DFT results

NaCl-type terbium mononitride; HSE06+D3; cell volume per atom: 14.4 Å3/atom; vs experiment: volume 15.01 Å³/atom (diffraction)
Rh2 Sn1 V1 [I4/mmm]; r²SCAN+D4; cell volume per atom: 15.1 Å3/atom; vs experiment: volume 15.04 Å³/atom (diffraction)
TiFe [Pm-3m]; B3LYP; cell volume per atom: 12.9 Å3/atom; vs experiment: volume 13.18 Å³/atom (diffraction)
lanthanum rhodium oxide [Pnma]; DFT (PBE); cell volume per atom: 12.8 Å3/atom; vs experiment: volume 12.43 Å³/atom (294 K, diffraction)
orthorhombic silver(I) chromate; DFT (PBEsol); cell volume per atom: 13.3 Å3/atom; vs experiment: volume 13.99 Å³/atom (diffraction)
Na3Li(SO4)2·6H2O [R3c]; revPBE+D3; cell volume per atom: 9.7 Å3/atom
t-tellurium; rev-vdW-DF2; cell volume per atom: 33.4 Å3/atom; vs experiment: volume 33.77 Å³/atom (diffraction)
BiTeI [P3m1]; B3LYP (remark: it relaxed far from the starting structure); cell volume per atom: 62.6 Å3/atom
Ag2 Ge1 In2 Se6 [Cc]; vdW-DF2; cell volume per atom: 30.4 Å3/atom; vs experiment: volume 25.76 Å³/atom (diffraction)
Li2 Mo1 O6 Te1 [P2_1/c]; DFT (PBEsol); cell volume per atom: 12.0 Å3/atom; vs experiment: volume 12.17 Å³/atom (293 K, diffraction)
rhombohedral titanium(III) fluoride [R-3c]; DFT (r2SCAN); cell volume per atom: 14.3 Å3/atom; vs experiment: volume 14.53 Å³/atom (diffraction)
Ag1 Au1 Te4 [P2/c]; BEEF-vdW; cell volume per atom: 30.9 Å3/atom; vs experiment: volume 27.76 Å³/atom (diffraction)